{"formula": "triclinic BaFe(SO4)2", "sg": "P-1", "xc": "r²SCAN+U", "remark": "without LO-TO splitting", "highest-frequency Γ mode without LO–TO splitting [1/cm]": 1168}
{"formula": "cubic Co2FeS4", "sg": "Fd-3m", "xc": "DFT (r2SCAN)", "remark": "without LO-TO splitting", "highest-frequency Γ mode without LO–TO splitting [1/cm]": 387}
{"formula": "monoclinic K2MgSn2S6", "sg": "C2/m", "xc": "r²SCAN+rVV10", "remark": "without LO-TO splitting", "highest-frequency Γ mode without LO–TO splitting [1/cm]": 334}
{"formula": "monoclinic KYGeS4", "sg": "P21", "xc": "r²SCAN+rVV10", "remark": "without LO-TO splitting", "highest-frequency Γ mode without LO–TO splitting [1/cm]": 427}
{"formula": "glaserite-type K3NaCr2O8", "xc": "DFT (r2SCAN)", "remark": "without LO-TO splitting", "highest-frequency Γ mode without LO–TO splitting [1/cm]": 988, "experiment": "highest zone-centre phonon = 943.5 cm⁻¹ (powder, 297 K, infrared absorption)"}
{"formula": "Pr2Mn3Sb4S12", "sg": "P-1", "xc": "DFT (r2SCAN)", "remark": "has imaginary modes; without LO-TO splitting", "highest-frequency Γ mode without LO–TO splitting [1/cm]": 336}
{"formula": "rhombohedral BaGa2As2O7", "sg": "R32", "xc": "DFT (r2SCAN)", "remark": "without LO-TO splitting", "highest-frequency Γ mode without LO–TO splitting [1/cm]": 962}
{"formula": "monoclinic K3Rh(C2O4)2Cl2·4H2O", "sg": "C2/m", "xc": "DFT (r2SCAN)", "remark": "without LO-TO splitting", "highest-frequency Γ mode without LO–TO splitting [1/cm]": 3719}
{"formula": "orthorhombic ErAsTe", "sg": "Pnma", "xc": "DFT (r2SCAN)", "remark": "without LO-TO splitting", "highest-frequency Γ mode without LO–TO splitting [1/cm]": 228}
{"formula": "yellow-phase CsSnI3", "xc": "r²SCAN+rVV10", "remark": "without LO-TO splitting", "highest-frequency Γ mode without LO–TO splitting [1/cm]": 141}
{"formula": "monoclinic Ba2Ta6O15(TeO3)2", "sg": "C2/m", "xc": "DFT (r2SCAN)", "remark": "without LO-TO splitting", "highest-frequency Γ mode without LO–TO splitting [1/cm]": 986}
{"formula": "NiCoFeF6", "sg": "P42nm", "xc": "r²SCAN+U", "remark": "without LO-TO splitting", "highest-frequency Γ mode without LO–TO splitting [1/cm]": 519}
{"formula": "triclinic BaH2SiP4O14", "sg": "P-1", "xc": "DFT (r2SCAN)", "remark": "without LO-TO splitting", "highest-frequency Γ mode without LO–TO splitting [1/cm]": 2732}
{"formula": "Sr2VN3", "sg": "C2/c", "xc": "DFT (r2SCAN)", "remark": "without LO-TO splitting", "highest-frequency Γ mode without LO–TO splitting [1/cm]": 961}
{"formula": "monoclinic Rb2C2O4", "sg": "P21/c", "xc": "DFT (r2SCAN)", "remark": "without LO-TO splitting", "highest-frequency Γ mode without LO–TO splitting [1/cm]": 1607}
{"formula": "orthorhombic Bi2CdGeO6", "sg": "Pbcn", "xc": "DFT (r2SCAN)", "remark": "without LO-TO splitting", "highest-frequency Γ mode without LO–TO splitting [1/cm]": 770}